DFT results

We ran binary-encounter-Bethe (BEB) theory on Hartree-Fock orbitals with an ωB97M-V threshold on gaseous ZrCl4(OH2) (name: aquatetrachlorozirconium) (remark: not checked against measurements; Hartree-Fock's electronic state may differ from DFT's) and found that its total electron-impact ionization cross section at 12 eV is 0.166 Å², its total electron-impact ionization cross section at 15 eV is 1.92 Å², its total electron-impact ionization cross section at 20 eV is 6.35 Å², its total electron-impact ionization cross section at 30 eV is 12.1 Å², its total electron-impact ionization cross section at 50 eV is 16.8 Å² and its total electron-impact ionization cross section at 70 eV is 17.9 Å².
We ran optB88-vdW//rev-vdW-DF2 on cyclo[C(CH(CH3)2)CH(O)CHC(CH3)CHCH](ads) + O(ads) → cyclo[C(CH(CH3)2)CH(O)CHC(CH2)CHCH](ads) + OH(ads) on Ru(0001) (remark: the same calculation in rev-vdW-DF2 missed its lab check) and found that its activation barrier from the separately adsorbed reactants is 1.30 eV.
We ran r²SCAN with a full core hole on an O atom (neighbours Ga at 1.83 Å (which has 4 O), Zn at 1.89 Å (4 O), Ga at 2.00 Å (4 O), In at 2.65 Å (6 O); 2.06 Å from the defect) at an O vacancy (charge +2; the missing O was bonded to 2 Ga and 1 Zn; nearest metals Ga at 1.9 Å, Zn at 1.9 Å, Ga at 2.0 Å, Zn at 3.2 Å and Zn at 3.3 Å) in amorphous phase of InGaZnO4 (3 K/ps quench) (spectral broadening 1 eV, measured ZnO peak used as the energy calibration standard) (remark: not checked against measurements; a learned potential made the glass) and found that its peak cross-section of the O K-edge absorption (1st of 2 peaks) is 1.22 Mb and its peak cross-section of the O K-edge absorption (2nd of 2 peaks) is 0.38 Mb.
When an extra Au atom in amorphous Cu50Ta50 (relaxed from the largest voids, mean over sites) is calculated with PBEsol on r²SCAN geometries (remark: the same calculation in r2SCAN missed its lab check; a learned potential made the glass; single hops understate the barrier to diffusion), the barrier of the easiest single hop is 1.36 eV.
When the polar dissociation of an isolated BBr3(CO) molecule to BBr2(CO)⁺ and Br⁻ by electron impact is calculated with r²SCAN-D4//ωB97X-D3(BJ) (remark: not checked against measurements), the thermochemical threshold energy at 0 K is 7.30 eV.
When tricarbonyl(trimethylenemethane)ruthenium adsorbed on a full inhibitor layer of acetic acid (bound by AcOH + OH* → C2H3O2* + H2O; 5.4 per nm²) on amorphous Al2O3 with 7.2 OH/nm² (1.11 nm² supercell, gas pressure 10 Pa) is calculated with transition-state theory on optB88-vdW//r²SCAN+rVV10 (remark: not checked against measurements; one patch of a glass that a learned potential made; the reference layer relaxed to a lower form; the slab has a lower form; with estimated vibrations), the log10 of the equilibrium fractional coverage by the intact molecule, ignoring reactions (250 °C) is -7.7.
When a free-standing (-111) film of 6 cation layers cut from monoclinic (P21/c) HfO2 (bare, doped with 2 La for Hf and 1 O vacancy per 44 Å² cell, dopants in the second cation layer) is calculated with LDA on r²SCAN+rVV10 geometries (remark: the same calculation in r2SCAN+rVV10 missed its lab check), the segregation energy from the film's middle (negative if favorable) is -0.295 eV per La.
We ran r²SCAN+rVV10 on H-terminated Si(110) (one H per top Si atom) with 6.4 H per nm² additionally adsorbed (1.25 nm² surface cell) (remark: a rebuilt layer, which a real surface needn't reach) and found that its mean Bader charge before the modification (lifted surface Si bonded to 3 H of the added atoms) is 0.67 e, its mean Bader charge after the modification (lifted surface Si bonded to 3 H of the added atoms) is 2.07 e, its mean length of the intact back bonds to Si before the modification (lifted surface Si bonded to 3 H of the added atoms) is 2.344 Å and its mean length of the intact back bonds to Si after the modification (lifted surface Si bonded to 3 H of the added atoms) is 2.344 Å.
We ran transition-state theory on ωB97M-V//r²SCAN+rVV10 on the reaction O-H* + MoOCl4 → O-MoOCl3* + HCl (first ligand exchange) on α-cristobalite SiO2(101) terminated by 4.9 non-geminal single silanol groups per nm² (1.63 nm² surface cell) (remark: r2SCAN+rVV10 missed its lab check on barriers; the products lie above the transition state) and found that its log10 of the rate constant of crossing the barrier in s⁻¹ (from the adsorbed state, 300 °C) is 7.6 and its log10 of the rate constant of crossing the barrier in s⁻¹ (from the adsorbed state, 400 °C) is 8.4.
We ran RPBE + defect scattering theory on substitutional N (N_Si) in the off-centre configuration in rhodium monosilicide (RhSi) (P213) (remark: not checked against measurements; only the initial slope, as a whole at.% may add far less) and found that its residual resistivity in the dilute limit is 318 μΩ cm per at.%.
We ran scalar-relativistic CCSD(T) on an isolated neutral B–Os atom pair (lowest-energy state found, zero impact parameter, as a function of c.m. collision energy) (remark: not checked against measurements) and found that its distance of closest approach (at 1000 eV) is 0.4186 Å and its distance of closest approach (at 3000 eV) is 0.2738 Å.
When a Hg substitutional on Si in 4H-carborundum (lowest formation energy configuration for each q) is calculated with r²SCAN (remark: not checked against measurements), the relaxation volume (charge 0) is 11.0 Å³, the slope of the formation energy with tensile biaxial strain in the (001) plane (charge 0) is -213 meV/% and the slope of the formation energy with tensile strain under uniaxial stress along [100] (charge 0) is -85 meV/%.
Experiment gives Ca2Au2Pb (P4/mbm) a = 8.038, c = 3.825 Å (293 K, diffraction). We ran r²SCAN on Ca2Au2Pb (P4/mbm) and found that its lattice constant a is 8.098 Å and its lattice constant c is 3.797 Å.
We ran HSE on a P monovacancy in ZB indium monophosphide (lowest formation energy configuration for each q) and found that its isotropic principal value of the elastic dipole (positive if it expands the crystal) (charge +3, Fermi level at the valence band top) is 12.6 eV.
When an O atom (bonded to 3 In and 1 Zn; 3.43 Å from the defect) at interstitial H (charge -1; as a hydroxyl; nearest metals Zn at 2.6 Å, In at 2.8 Å, In at 2.9 Å, In at 3.1 Å and In at 3.1 Å) in amorphous In-Ga-Zn oxide (In:Ga:Zn = 5:1:3) is calculated with LAK on r²SCAN geometries (remark: such values missed their lab check; a learned potential made the glass; metals trap two of the electrons, and in HSE06 such forms are almost never as stable as charge +1; includes a lasting rearrangement of the glass), the quadrupole coupling C_Q of ¹⁷O is -2.14 MHz.
We ran GGA-PBEsol on the 8-formula-unit SrTiO3 perovskite supercell with 7 Ca substituted for Sr (single SQS realization in space group Pm, no external stress, a ≤ b ≤ c in the pseudocubic frame) (remark: not checked against measurements; functionals disagree on how polar it is; omits the quantum motion that keeps real SrTiO3 non-polar; includes local shifts around the defects) and found that its mean polar displacement of Ti along a is 0.000 Å, its mean polar displacement of Ti along b is 0.032 Å and its mean polar displacement of Ti along c is 0.031 Å.
When gaseous RuCpCl (name: chloro(cyclopentadienyl)ruthenium) is calculated with ωB97M-V//ωB97X-D3(BJ) (remark: a ground state's spin is unsure), the Ru 4d share of the extra electron's orbital in the relaxed anion is 62 %, the C 2p share of the extra electron's orbital in the relaxed anion is 29 %, the Cl 3p share of the extra electron's orbital in the relaxed anion is 5 % and the root-mean-square radius of the extra electron's orbital in the relaxed anion is 1.8 Å.
We ran r²SCAN on an O atom (neighbours Ga at 1.83 Å (which has 3 O), Zn at 2.17 Å (4 O), In at 2.21 Å (5 O), In at 2.22 Å (6 O); 3.08 Å from the defect) at an O vacancy (charge +1; the missing O was bonded to 1 In, 1 Ga and 2 Zn; nearest metals Ga at 1.7 Å, Zn at 2.1 Å, Zn at 2.2 Å, In at 2.4 Å and Zn at 3.5 Å) in amorphous mixed oxide of indium, gallium and zinc in the atomic proportions 4:2:3 (remark: not checked against measurements; a learned potential made the glass; this form is never the stable one in HSE06) and found that its isotropic ¹⁷O hyperfine coupling is -29.7 MHz, its principal ¹⁷O hyperfine value (smallest in size) is -18.1 MHz, its principal ¹⁷O hyperfine value (middle in size) is -18.2 MHz and its principal ¹⁷O hyperfine value (largest in size) is -52.6 MHz.
We ran r²SCAN+rVV10 on Cl-covered RuAl(110) at a coverage of 1.0 Cl atoms/nm², starting from the clean surface (1.00 nm² surface cell) (remark: r2SCAN+rVV10's magnetism here may be an artefact; this method missed its lab check on level shifts) and found that its work function is 4.90 eV and its change in work function from the unmodified surface is 0.07 eV.
We ran ωB97M-V//ωB97X-D3(BJ) on the gas-phase dissociation ScMe3⁺ → ScMe2 + CH3⁺ (remark: not checked against measurements) and found that its dissociation energy at 0 K is 4.50 eV.
When the gas-phase oxidative addition Ru(PhEt) + SiH2Cl2 → RuH(SiHCl2)(PhEt) (PhEt: ethylbenzene) is calculated with ωB97X-D3(BJ), the Si-H distance (reacting bond in the second reactant) is 1.47 Å, the Si-H Mayer bond order (reacting bond in the second reactant) is 0.94 and the Hirshfeld charge on the Si in the second reactant is 0.35 e.
We ran rev-vdW-DF2 on epitaxial Co strained to the in-plane lattice of Al(111) (remark: the same calculation in r2SCAN+rVV10 missed its lab check on wetting) and found that its energy per atom to add monolayer 1 from the unstrained bulk metal (negative if it wets) is 0.66 eV, its energy per atom to add monolayer 2 from the unstrained bulk metal is 0.30 eV, its energy per atom to add monolayer 3 from the unstrained bulk metal is 0.39 eV, its change in surface energy from the first monolayer, against the bulk metal is 1.48 J/m², its binding energy per atom of the first monolayer against free atoms (positive if bound) is 4.51 eV and its energy per atom to bury the first monolayer under the substrate's top layer is -1.12 eV.
When the gas-phase reaction BCl2(NC4H8) → BCl2 + NC4H8 (NC4H8: pyrrolidino) is calculated with PBE0-D3(BJ) (remark: not checked against measurements), the bond dissociation enthalpy at 298 K is 506.7 kJ/mol and the reaction entropy at 298 K and 1 bar is 192 J/(mol K).
When a Te substitutional on O in baddeleyite-type hafnium(IV) oxide (3-coordinate O site, mean O–Hf bond length 2.08 Å, spin-only moments 0 μB (charge +2) and 1 μB (charge +1)) is calculated with HISS (remark: it has rearranged away from the named sites; one charge is never the lowest (negative U); this method missed its lab check), the transition level above valence band (+2/+1) is 3.68 eV and the transition level below conduction band (+2/+1) is 2.90 eV.